DFT results

Q: What does r2SCAN+rVV10 give for vacancy-ordered double perovskite PdK2Cl6?
A: The atomic volume is 24.7 Å³ per atom.
As measured, it has a volume of 24.86 Å³/atom (diffraction).